First-principles data

[GFN1-xTB (tight binding)] wurtzite indium(III) arsenide [P6₃mc, No. 186], +1% biaxial strain in the (0001) plane, other dimensions held: total energy per atom referenced to zero strain = 2.044 meV/atom, mean in-plane stress σ_∥ (positive = tensile) = 1.148 GPa
[DFT-PBEsol] GaIn₆P₇ [R3m, No. 160]: formation energy from the elements = -0.22 eV/atom
[DFT (LDA)] Zn₂CdMgO₄ [Pm, No. 6], -0.8% biaxial strain in the (001) plane: reciprocal of the direction-averaged inverse hole effective mass = 0.419 m0
[revPBE] TiAl₂MgO₆ [R3̄, No. 148]: formation energy from the elements = -2.77 eV/atom
[DFT-PBEsol] Au₂Rb₂I₅Cl [Cm, No. 8], -2% biaxial strain in the (100) plane (remark: doubtful: the gap is so narrow that the bands may be inverted): reciprocal of the direction-averaged inverse hole effective mass = 0.198 m0
[SevenNet-l3i5 (machine-learned potential)] Fe₂ScY₄Mg [R3̄m, No. 166] (remark: without LO-TO splitting): highest-frequency Γ mode without LO–TO splitting = 203 1/cm
[DFT-PBEsol] Zn₂SSe [Pmc2₁, No. 26]: formation energy from the elements = -0.73 eV/atom
[PET-MAD-S 1.6 (machine-learned potential)] LaAlO3 [Imma], at 9 GPa: cell volume per atom = 10.3 Å³/atom; vs experimental value: LaAlO3 (Pm-3m) at ambient pressure: volume 11.08 Å³/atom (diffraction)